DFT results

molybdic anhydride (P31m, no. 157) by r²SCAN+rVV10 -> volume 15 Å³ per atom [experiment: MoO3 (Pnma): volume = 12.68 Å³/atom (293 K, diffraction)]
MgHfAgB3 (P-3m1) by DFT (r2SCAN) -> volume 12 Å³ per atom